DFT results

crystal	space group	case	method	remark	result	experiment
Ba4Ge3S9Cl2	P6_3, No. 173	-	DFT-r2SCAN	-	ΔHf -1.61 eV atom⁻¹	-
rock-salt PbSe	Fm-3m	-	r2SCAN+rVV10	-	compression modulus 54 GPa	bulk modulus = 47.9 GPa (rock salt, 298 K, high-pressure neutron powder diffraction)
NiAs-type PtPb	-	-	MS2	-	ΔHf -0.21 eV atom⁻¹	formation enthalpy = -69 kJ/mol (give or take 0.034, by direct synthesis calorimetry)
ScAg2	I4/mmm	-	B3LYP	-	atomic volume 19.6 Å³ per atom	-
Sm2O3	C2/m	-	AM05	-	atomic volume 14.7 Å³ per atom	volume = 14.97 Å³/atom (diffraction)
Pd2Si	P-62m, No. 189	-	DFT-PBE	-	net magnetic moment μ 0.00 μ_B/atom	-
α-Sn	Fd-3m, No. 227	-	DFT-r2SCAN	without LO-TO splitting	highest Γ-point phonon frequency 188 cm⁻¹	Sn (diamond cubic (alpha-Sn), Fd-3m): highest zone-centre phonon = 198 cm⁻¹ (film, 300 K, Raman spectroscopy)
AlB2-type ZrB2	P6/mmm, No. 191	-	DFT-r2SCAN	-	ΔHf -1.06 eV atom⁻¹	formation enthalpy = -322.6 kJ/mol (single crystal, 298.15 K, recommended value)
α-NaVO3	C2/c, No. 15	-	vdW-DF2	-	ΔHf -2.64 eV atom⁻¹	formation enthalpy = -1151 kJ/mol (298 K)
Ca3Cr2Si3O12	Ia-3d	-	DFT-r2SCAN	-	ΔHf -3.10 eV atom⁻¹	formation enthalpy = -6034.6 kJ/mol, or -3.1272 eV/atom (uvarovite, 298 K)
WAl4	Cm	-	vdW-DF3-opt2	-	net magnetic moment μ 0.00 μ_B/atom	-
TbPO4	I4_1/amd, No. 141	-	DFT-r2SCAN	the highest polar mode's	TO phonon frequency at Γ 1052 cm⁻¹	-
orthorhombic Al2W3O12	-	-	PBE+U	-	ΔHf -2.55 eV atom⁻¹	-
tetragonal CeC2	I4/mmm	-	r2SCAN+D3	-	cell parameter a 3.789 Å; c lattice constant 6.367 Å	a = 3.878, c = 6.473 Å (tetragonal)
FeBr2	P-3m1, No. 164	-	r2SCAN0	-	theoretical E_gap 4.32 eV	-
YBCO (Ba2YCu3O7)	-	-	revPBE+D3	-	μ_spin(Cu) 0.00 Bohr magnetons	-
ThOS	P4/nmm, No. 129	-	DFT-HSE06	-	cell parameter a 3.960 Å; c lattice constant 6.749 Å	a = 3.96, c = 6.73 Å (PbFCl type)
Pd3Si	Pnma	on the r2SCAN structure	RPA	-	ΔHf -0.58 eV atom⁻¹	formation enthalpy = -253 kJ/mol (298 K)
beta-brass (CuZn)	Pm-3m	-	vdW-DF3-opt2	-	longitudinal elastic wave velocity 4.44 km/s; transverse elastic wave velocity 1.94 km/s; Debye temperature (ΘD) 244 K	Debye temperature = 291 K (calorimetric, specific heat below 4.2 K)
Mn2Al3Si3O11(OH)3	P2_1/m, No. 11	-	revPBE+D3	D3 may have made this false	theoretical E_gap 2.65 eV	-
corundum-type Cr2O3	-	-	r2SCAN+rVV10	-	compression modulus 240 GPa	bulk modulus = 232.5 GPa
HfB2O5	P2_1/c, No. 14	-	DFT-PBE	-	theoretical E_gap 4.44 eV	-
trippkeite CuAs2O4	-	-	r2SCAN+rVV10	without LO-TO splitting	highest Γ-point phonon frequency 785 cm⁻¹	highest zone-centre phonon = 810 cm⁻¹ (micro-Raman)
bismoclite (BiOCl)	-	-	r2SCANh	-	atomic volume 19.0 Å³ per atom	volume = 18.49 Å³/atom (293 K, diffraction)